{"compound": "Al (aluminium)", "space_group": "Fm-3m, No. 225", "system": "cleavage fracture on a (111) plane decorated with Mo_Al substitutional defects, Γ_Mo = 3.63 nm⁻² (1 per 4 primitive 2D cells), cell charge q = 0, cleaved between atomic planes spaced by 2.30 Å", "method": "r2SCAN+rVV10 on r2SCAN geometries", "remark": "not checked against measurements", "change in rigid work of separation per Mo atom relative to the pure crystal [eV]": 0.70, "ideal cleavage strength (rigid separation, estimated at the opening where the r2SCAN stress peaks) [GPa]": 16.9, "relative change in peak traction compared with the pure crystal, estimated at the r2SCAN peak opening [%]": 20.8}
{"compound": "ferroelectric orthorhombic hafnium(IV) oxide", "system": "defect pair of an oxygen-site vacancy and a fluorine atom occupying an oxygen lattice site (V_{O}–F_{O}), ground-state structure at each charge state q", "method": "HSE06", "remark": "the supercell may bias an open shell's anisotropy; not checked against measurements", "minimum principal component of the elastic dipole tensor for q = 0 (positive = expansive) [eV]": -5.3, "intermediate principal elastic dipole component, charge 0 (sign convention: positive = expansive) [eV]": -0.8, "largest eigenvalue of the defect force-dipole tensor at charge 0 (positive when the defect expands the lattice) [eV]": 3.2}
{"compound": "Rh (elemental rhodium)", "space_group": "Fm-3m, No. 225", "system": "vacancy-trapped phosphorus", "method": "PBEsol on rescaled r2SCAN geometries", "remark": "not checked against measurements; it has a very soft mode at the vacancy, so its vibrations are rough", "log₁₀ cv for 50% P trapping at 100 °C (cv in vacancies per host atom)": -50.6, "log₁₀ cv for 50% P trapping at 400 °C (cv in vacancies per host atom)": -29.3, "log₁₀ cv for 50% P trapping at 800 °C (cv in vacancies per host atom)": -19.4}
{"compound": "Cl_i in a-In-Zn-O (In:Zn = 1:3)", "system": "site average, EF at the conduction-band edge, referenced to ½Cl2", "method": "HSE06 (relaxed in HSE06)", "remark": "a learned potential made the glass; not checked against measurements", "formation energy of the defect in the -1 charge state [eV]": -0.22}
{"compound": "gas-phase reaction CoCl2 → CoCl + Cl", "method": "PBE0-D3(BJ)", "d(Co-Cl) to the leaving ligand in the reactant [Å]": 2.078, "total Wiberg-Mayer bond order to the leaving ligand": 0.70, "relaxed bond force constant k_relaxed for the bond that dissociates [N/m]": 259, "sum of Bader atomic charges over the leaving ligand in the reactant [e]": -0.56, "De (frozen fragment geometries) [kJ mol⁻¹]": 427}
{"compound": "the reaction RuO(hfac)* → Ru(hfac)* + O* on Ru(0001)", "system": "hfac: hexafluoroacetylacetonate", "method": "harmonic transition-state theory on rev-vdW-DF2", "remark": "this method missed its lab check on barriers", "log10 of the rate constant of the forward reaction in s⁻¹ at 200 °C": 7.8, "log10 of the rate constant of the forward reaction in s⁻¹ at 300 °C": 8.7, "log10 of the rate constant of the forward reaction in s⁻¹ at 400 °C": 9.3, "lg(k_rev/s⁻¹) at 300 °C, site-normalised, unit coverages": 6.9}
{"compound": "bare buckled-dimer Si(100)-p(2×2) vs a-Al2O3 (7.2 OH/nm²)", "system": "initial uptake of SiH3Cl with no inhibitor, precursor pressure at the surface 10 Pa", "method": "transition-state theory on optB88-vdW//r2SCAN+rVV10 (no better than guessing on published processes)", "remark": "r2SCAN+rVV10 missed its lab check on sticking probabilities; first steps on ideal surfaces, not a film's selectivity; one patch of a glass that a learned potential made; the slab has a lower form; this approach missed its lab check on selectivity; uptake on Al2O3 may be too high", "log10 of the uptake-rate selectivity for bare Si over Al2O3 at 400 °C": 1.3, "log10 of the uptake-rate selectivity for bare Si over Al2O3 at 500 °C": 1.2, "log10 of the uptake-rate selectivity for bare Si over Al2O3 at 600 °C": 0.4}
{"compound": "rutile tin(IV) oxide", "system": "nitrogen atom occupying an oxygen lattice site (N_{O}), charge +3, spin 1, about C1 symmetry, nucleus: Sn with 6 O at 1.96 to 2.30 Å, 3.15 Å from the atom with the most spin", "method": "HSE06", "remark": "this charge is never the stable one; the isotropic part lacks core polarization", "a_iso(¹¹⁹Sn) [MHz]": -36.9, "anisotropic ¹¹⁹Sn hyperfine coupling constant b (A∥ = a + 2b) [MHz]": -6.97}
{"compound": "gaseous ZnFI⁻", "system": "doublet, anion of: fluoroiodozinc", "method": "ωB97X-D3(BJ)", "charge on the Zn atom from Hirshfeld population analysis (HPA) [e]": 0.02, "charge on the F atom from Hirshfeld population analysis (HPA) [e]": -0.49, "charge on the I atom from Hirshfeld population analysis (HPA) [e]": -0.53, "Hirshfeld spin population on the Zn atom": 0.78, "Hirshfeld spin population on the F atom": 0.06, "Hirshfeld spin population on the I atom": 0.15}
{"compound": "SiOCl(OH) → SiCl(OH) + O (gas phase)", "method": "PBE0-D3(BJ)//ωB97X-D3(BJ)", "remark": "not checked against measurements", "bond dissociation energy D_0 [eV]": 5.41}
{"compound": "the reaction Mo(CO)3* → Mo(CO)2* + CO* on Si-terminated Mo3Si(110)", "method": "RPBE//rev-vdW-DF2", "remark": "an earlier saddle may be higher", "forward barrier Ea,fwd, referenced to the adsorbed reactant [eV]": 0.67}
{"compound": "the aqueous cleavage of the Si-C bond of SiF3-CH3 (a cluster model of a low-k organosilicate) by OH⁻", "system": "3 further explicit waters, etchant at 1 mol/L, associative path", "method": "r2SCAN-D4/SMD//B3LYP-D4", "remark": "this method missed its lab check; the change with temperature is unreliable", "log10(k_Eyring/s⁻¹) per bond at 80 °C with 1 mol/L etchant": -5.9}
{"compound": "the aqueous cleavage of the Si-C bond of Si(OH)F2-CH2SiH3 (a cluster model of SiC or SiCO) by water", "system": "3 further explicit waters, in pure water, associative path", "method": "LC-ωPBE-D3(BJ)/SMD//B3LYP-D4", "remark": "this method missed its lab check; in ωB97M-V/SMD it lies below a neighboring minimum, so is no barrier from that side", "first transition-state free energy referenced to the reactants at infinite separation (silicon–oxygen bond formation, 25 °C) [kJ mol⁻¹]": 37.5}
{"compound": "the gas-phase dissociation Et2S2 → CH3CH2S + CH3CH2S", "system": "parent molecule: diethyl disulfide", "method": "ωB97M-V//ωB97X-D3(BJ)", "remark": "not checked against measurements", "bond dissociation energy D_0 [eV]": 2.78}
{"compound": "LaCl3 (10-10) surface", "system": "reaction La* + 3 Cl* + 3 CH4(g) → La vacancy + La(CH3)3(g) + 3 HCl(g) at a top La atom (originally bonded to 8 Cl), 1.96 nm² slab cell", "method": "ωB97M-V//r2SCAN+rVV10", "remark": "r2SCAN+rVV10 missed its lab check on which materials etch", "energy of the overall reaction per atom removed [eV]": 13.80}
{"compound": "bond scission in adsorbed SiH2Br yielding SiHBr* + H* on the Si/Ti-terminated (131) plane of the C54 polymorph of TiSi2 (Miller indices for a < b < c)", "method": "optB88-vdW//rev-vdW-DF2", "remark": "the same calculation in rev-vdW-DF2 missed its lab check; the barrier may be too low, as DFT didn't follow the whole path", "forward barrier Ea,fwd, referenced to the adsorbed reactant [eV]": 0.49}
{"compound": "Pca2₁ ZrO2 with 18.8% Sb on cation sites, compensated by vacancies on 4.69% of O sites", "system": "zero stress, one Zr26Sb6O61 SQS supercell, coherent switching, oxygen moving across the cation planes, Pbcm pathway", "method": "HSE06 on r2SCAN+rVV10 geometries", "remark": "not checked against measurements", "ferroelectric switching barrier [meV per formula unit]": 180.7}
{"compound": "amorphous In-Ga-Zn oxide (In:Ga:Zn = 1:1:2)", "system": "O atom (bonded to 2 In, 1 Ga and 1 Zn; 2.84 Å from the defect) at an O vacancy (charge +2; the missing O was bonded to 1 In, 1 Ga and 2 Zn; nearest metals Zn at 2.4 Å, In at 2.5 Å, Zn at 2.7 Å, Zn at 2.9 Å and Ga at 3.0 Å)", "method": "LAK on r2SCAN geometries", "remark": "such values missed their lab check; a learned potential made the glass; includes a lasting rearrangement of the glass; the sign means little, as η is near 1", "C_Q(¹⁷O) [MHz]": -2.48}
{"compound": "elementary step acacH* → acac* + H* on the (0001) surface of cobalt", "system": "Hacac: acetylacetone (enol), acac: acetylacetonate", "method": "harmonic transition-state theory on RPBE//rev-vdW-DF2", "lg(k_rev/s⁻¹) at 300 °C, site-normalised, unit coverages": 2.6, "log10 γ at 300 °C, γ = reaction probability per gas-surface collision": -18.1}
{"compound": "the reaction Al(N(CH3)2)3F* → Al(N(CH3)2)3* + F* on Al-terminated RuAl(100)", "method": "rev-vdW-DF2", "Al–F distance in the transition state, breaking bond [Å]": 2.46, "transition-state imaginary-mode wavenumber with immobile slab atoms, sign dropped [cm^-1]": 70, "net charge on the adsorbate at the saddle point (Bader partitioning) [e]": -1.49, "E_ZPE(TS) − E_ZPE(IS) [eV]": -0.07}
{"compound": "Cl on N's site in free-standing monolayer ZrNCl (β)", "method": "HSE06", "remark": "depends on the cell's size; such values missed their lab check", "(1+/2+) defect level above the top of the valence band [eV]": 1.91, "(1+/2+) defect level below the bottom of the conduction band [eV]": 0.98, "vacuum-aligned ε(+2/+1) [eV]": -5.52}
{"compound": "gaseous CI", "system": "name: iodomethylidyne radical", "method": "PBE0-D3(BJ)//ωB97X-D3(BJ)", "ionization energy (adiabatic) [eV]": 8.72}
{"compound": "InGaZnO4", "space_group": "P2/m", "system": "interstitial H next to interstitial O, Ga and Zn ordered in rows, charge 0, spin 1/2, about C1 symmetry", "method": "r2SCAN on HSE06 geometries", "remark": "this charge is never the stable one", "sum of Ga atomic spin populations [electrons]": -0.01, "sum of H atomic spin populations [electrons]": 0.00, "sum of In atomic spin populations [electrons]": 0.00, "sum of O atomic spin populations [electrons]": 0.98, "sum of Zn atomic spin populations [electrons]": 0.02}
{"compound": "C on S's site in free-standing monolayer WS2 (2H) under 4% biaxial tension", "method": "r2SCAN+rVV10", "stable charge state at midgap Fermi level [e]": 0.00}
{"compound": "Si (elemental silicon)", "space_group": "Fd-3m, No. 227", "system": "ordered alloy with Se substituting for 1 of 16 Si atoms, charge-neutral Si15Se cell with F-43m symmetry, sheared on the (111) plane in the [11-2] direction, remaining stresses relaxed to zero", "method": "RPBE", "shear force per unit deformed area at 1.4% shear strain [GPa]": 0.46, "shear force per unit deformed area at 3.5% shear strain [GPa]": 1.09, "shear force per unit deformed area at 7% shear strain [GPa]": 1.92, "shear force per unit deformed area at 10.5% shear strain [GPa]": 2.64, "shear force per unit deformed area at 14% shear strain [GPa]": 3.41, "shear force per unit deformed area at 17.5% shear strain [GPa]": 4.12}
{"compound": "C14 TiZn2", "space_group": "P63/mmc", "method": "rev-vdW-DF2", "volume [Å^3/atom]": 14.9, "experiment": "volume = 15.19 Å³/atom (diffraction)"}
{"compound": "tetragonal Hf0.5Zr0.5O2:Si (P42/nmc, Si at 6.25% of cations)", "system": "on a (001) polar-phase template at +1% epitaxial strain, in its own energetically favored orientation, one Hf15Zr15Si2O64 quasirandom configuration", "method": "r2SCAN+rVV10", "remark": "this method missed its lab check; the tetragonal cell is distorted, and is tetragonal only on average; linear only in small fields", "εr^S (static, mean)": 30.6, "static relative permittivity perpendicular to the film plane, strain held fixed, 4-fold axis lying in the plane": 36.3, "smallest principal component of the clamped static dielectric tensor": 19.3, "intermediate principal value of the clamped static dielectric tensor": 28.9, "largest eigenvalue of the static dielectric tensor at fixed strain": 43.7}
{"compound": "the gas-phase reaction AlH(N(CH3)2)2 → AlH(N(CH3)2)(CH3N) + CH3", "method": "r2SCAN-D4//PBE0-D3(BJ)", "remark": "not checked against measurements", "molar reaction enthalpy at 298 K [kJ mol⁻¹]": 324.2}
{"compound": "β-Si3N4(0001) surface bearing 6.0 NH2 and 6.0 NH per nm², with 1.3 HF per nm² adsorbed", "system": "1.50 nm² slab cell", "method": "r2SCAN+rVV10", "q_H from Bader charge analysis, averaged over added H with 1 N in the first coordination shell [e]": 0.37, "mean H-N bond distance for added H coordinated to 1 N [Å]": 1.015}
{"compound": "aqueous conversion of [As(H2PO4)(OH)2] (trigonal pyramidal, singlet, ligand bound by 1 phosphoryl O, protonated at phosphoryl O ×2) to [As(H2PO4)(OH)2(H2O)] (seesaw, singlet, ligand bound by 1 phosphoryl O, protonated at phosphoryl O ×2)", "system": "balanced by liquid water; ligand, in any protonation state: phosphate", "method": "ωB97M-V/SMD//B3LYP-D4 with no outer waters", "remark": "not checked against measurements", "standard free energy change ΔG° at 25 °C [kJ mol⁻¹]": 15.6}
{"compound": "gas-phase transition state leading from CH3CH2SH and cyclic NHSiH2NHSiH2 to CH3CH2SSiH2NHSiH2NH2", "system": "singlet path; second reactant: a molecular model of a silazane ring of two Si; surface modeled: silicon nitride", "method": "ωB97X-D3(BJ)", "length of the H-S bond being cleaved [Å]": 1.57, "Mayer bond index of the breaking H···S bond": 0.61, "length of the Si-N bond being cleaved [Å]": 1.89, "Mayer bond index of the breaking Si···N bond": 0.78, "incipient H–N bond distance [Å]": 1.37, "H–N Mayer bond order (forming bond)": 0.32}
{"compound": "cubic zinc monosulfide", "system": "copper atom occupying a zinc lattice site (Cu_{Zn}), ground-state structure at each charge state q", "method": "r2SCAN", "remark": "not checked against measurements", "minimum principal component of the elastic dipole tensor for q = 0 (positive = expansive) [eV]": -3.8, "intermediate principal elastic dipole component, charge 0 (sign convention: positive = expansive) [eV]": -0.7, "largest eigenvalue of the defect force-dipole tensor at charge 0 (positive when the defect expands the lattice) [eV]": -0.7}